Task: estimate the N12 result for SrIn4As2 (C2/m) (on the lattice of BaIn4As2).
Answer: computed bandgap energy 0.0 eV

Task: estimate the PBEsol result for the Mg-Co-Ga compound Mg2Co3Ga (R-3m).
Answer: computed bandgap energy 0.0 eV

Q: What does B1WC give for PdPtSe2O6 (P-1)?
A: The computed bandgap energy is 2.4 eV.

Q: What does HSE06 give for Rb5CuBiAs (rubidium copper bismuth arsenide) (R3m)?
A: The computed bandgap energy is 0.8 eV.

Q: What does revM06 give for SrHOF (P63mc) (sheared by +3% between the [1-100] and [11-20] axes)?
A: The computed bandgap energy is 8.1 eV.

Q: What does LAK give for the Ti-Mo-Co compound Ti2MoCo (Fm-3m)?
A: The computed bandgap energy is 0.0 eV.

Task: estimate the WC result for the Sr-Zr-Ir-Al compound SrZrIrAl (F-43m).
Answer: computed bandgap energy 0.6 eV

Q: What does r²SCAN+D3(BJ) give for C6H2B2Cl2S4 (P-1) (at 2 GPa)?
A: The computed bandgap energy is 3.3 eV.

Q: What does HSE06+D3 give for CS14 (R-3m)?
A: The computed bandgap energy is 3.6 eV.

Q: What does WC give for delafossite AgAlO2 (R-3m) (+0.75% uniaxial strain along [11-20])?
A: The computed bandgap energy is 1.5 eV.
As measured, unstrained AgAlO2 (3-layer polytype, R-3m) has a band gap of 3.2 eV (powder, diffuse reflectance).

Q: What does SCAN give for CaMgMo2N6 (calcium magnesium molybdenum nitride) (P1) (+1% (010) biaxial strain)?
A: The computed bandgap energy is 0.5 eV.

Task: estimate the ωB97X result for krypton (P63/mmc) (+1% uniaxial strain parallel to [1-100]).
Answer: computed bandgap energy 12.9 eV
Measurements on unstrained Kr (solid) find a band gap of 11.6 eV (ionization to conduction band bottom).

Task: estimate the r²SCAN result for U2CoS5 (uranium cobalt sulfide) (C2/c) (+3% (001) biaxial strain).
Answer: computed bandgap energy 0.0 eV

Q: What does PBEsol+DMFT give for IrCo4 (C2/m) (-1.6% uniaxial strain along [100])?
A: The computed bandgap energy is 0.0 eV.

Q: What does HSE06 give for La4FeCuCo2Ge8 (Cm) (-3% (001) biaxial strain)?
A: The computed bandgap energy is 0.0 eV.

Q: What does HSE06 give for Ca2Ti2As2OCl2 (I4/mmm) (-1.5% biaxial strain in the (001) plane)?
A: The computed bandgap energy is 0.0 eV.

Q: What does HSE06+D3(BJ) give for C10H24P2O4 (C2/m) (-2% uniaxial strain along [001])?
A: The computed bandgap energy is 4.9 eV.

Q: What does HISS give for K2CuC2O6 (Fdd2) (at 3 GPa)?
A: The computed bandgap energy is 5.0 eV.

Q: What does TASK give for xenon (P63/mmc) (-2.4% (0001) biaxial strain)?
A: The computed bandgap energy is 10.0 eV.
In the lab, unstrained Xe (Fm-3m) shows a band gap of 9.33 eV (limit of the j=3/2 exciton series).

Q: What does WC give for IrSi (Pm-3m)?
A: The computed bandgap energy is 0.0 eV.

Task: estimate the MS0 result for Hf2TaSe4Te2 (C2/m) (sheared by +0.75% between the [010] and [001] axes).
Answer: computed bandgap energy 0.0 eV

Task: estimate the HSE06 result for TiZrCN (R3m).
Answer: computed bandgap energy 0.0 eV

Q: What does HSE06 give for BiSbSe3 (Cm)?
A: The computed bandgap energy is 1.0 eV.

Task: estimate the optB88-vdW result for the Fe-Al compound Fe8Al (I4/mmm).
Answer: computed bandgap energy 0.0 eV

Task: estimate the PBE0 result for Pb2Ti4O9F2 (C2/m) (-1% (010) biaxial strain).
Answer: computed bandgap energy 4.5 eV
Experiment gives unstrained Pb2Ti4O9F2 (C2/m) an optical gap of 3.0 eV (at an unstated temperature, by diffuse reflectance spectroscopy).

Task: estimate the PBEsol+DMFT result for TiW2S8 (titanium tungsten sulfide) (P-3m1) (lattice fixed to that of HfW2S8).
Answer: computed bandgap energy 0.5 eV

Q: What does TM give for MgAl2O4 (Cmcm) (+3.6% biaxial strain in the (001) plane)?
A: The computed bandgap energy is 4.6 eV.

Task: estimate the PBEsol result for GdCo2Ge2 (I4/mmm) (+3% shear strain between [001] and [100]).
Answer: computed bandgap energy 0.0 eV

Task: estimate the r²SCAN+D3(BJ) result for C7H7NO2S4 (P21/c) (at 3 GPa).
Answer: computed bandgap energy 1.4 eV

Task: estimate the PBEsol result for the Pt-Ag compound Pt5Ag3 (Amm2) (-1% (001) biaxial strain).
Answer: computed bandgap energy 0.0 eV

Task: estimate the HSE06 result for In2B2P3As (P3m1).
Answer: computed bandgap energy 0.0 eV

Q: What does LDA give for Pb2SnC2 (Imm2)?
A: The computed bandgap energy is 0.0 eV.